Computed values

Calculations on the (11-20) face of GaBN₂ (P3m1, trigonal) (5.7 Å film) with HSE06@PBE yield a computed band gap E_g of 3.12 eV.
Calculations on the (11-20) face of wurtzite SnC (3.5 Å film, hydrogen-capped) with DFT-PBEsol yield a distance between the slab's top and bottom atomic planes, not counting H of 1.792 Å and a minimum pair distance r_min (H atoms omitted) of 2.152 Å.
With DFT-PBEsol, we obtain for Pt_Cu in Al₂CuRu (Cmme, orthorhombic) (1 in 8) a lattice parameter along the a axis of 5.080 Å, a b-axis length of 8.140 Å, a c of 5.124 Å, an average distance from the dopant site to its 12 nearest neighbors of 2.697 Å and a relative change in mean atomic volume of 0.861 %.
With r2SCAN+rVV10, we obtain for SnGeSTe (R3m) (remark: doubtful: the gap is so narrow that the bands may be inverted) an average electron effective mass of 0.12 m_0.
With PBE+D3(BJ), we obtain for the (110) face of zinc-blende InP (10.5 Å film) an electron affinity (EA) of 4.14 eV. In the lab, the (110) surface of InP (F-43m) shows an electron affinity of 4.4 eV ((110) face, derived from the photoelectric threshold).
Calculations on CsKMg2F6 (Fm-3m) with PET-MAD-S 1.6 (machine-learned potential) yield a formation energy from the elements of -3.52 eV per atom.
Calculations on I_Te in Ge₄SSe₂Te (Pm, monoclinic) (1 in 4) with DFT (LDA) yield a computed maximum gap around the Fermi energy of 0.358 eV and a computed energy gap between occupied and unoccupied states of 0.000 eV.
With DFT-PBE, we obtain for a neutral Zr-on-Na antisite (site 2 of 2) in Na3ZrF8 (Cmcm) (24-atom cell) an average outward breathing displacement of the defect's nearest neighbours of -0.280 Å and a maximum host-atom displacement of 0.982 Å.
With DFT-PBEsol, we obtain for the (11-20) surface of SnSiGe2 (R3m) (6.2 Å film, hydrogen-capped) a VBM depth below vacuum of 4.68 eV.
Calculations on zinc-blende SiGe with DFT-PBEsol yield an atomic volume of 21.5 A^3/atom.
With DFT-PBEsol, we obtain for the (010) face of NbAlO₄ (Pbcn, orthorhombic) (5.6 Å film) an electron affinity (EA) of 3.55 eV.
With r2SCAN+D3(BJ), we obtain for CuBiSCl2 (Cmcm) a lattice parameter along the a axis of 4.010 Å, a b-axis length of 12.55 Å and a c of 8.473 Å. In experiments on it, a = 3.978, b = 12.763, c = 8.604 Å (orthorhombic Cmcm, precession-assisted 3D electron diffraction, on the paper's own axes).
With DFT (LDA), we obtain for a sheet of HfSe2 (P63/mmc) (1 layer) an electron affinity (EA) of 5.78 eV.
With optB86b-vdW, we obtain for the (11-20) face of Sn₂CuAu (P-3m1, trigonal) (8.5 Å film) (remark: doubtful: it includes the strain energy of another functional's geometry) a surface energy per unit area of 0.92 J/m2.
With SevenNet-0 (machine-learned potential), we obtain for InSbTe₃ (C2/m, monoclinic) (remark: doubtful: it includes the strain energy of another functional's geometry) a formation energy from the elements of -0.23 eV per atom.
Calculations on Si₂CGe (Pmn2₁, orthorhombic) with DFT-PBEsol yield an average DOS within approximately ±0.2 eV of the Fermi level of 0.132 states/eV per atom.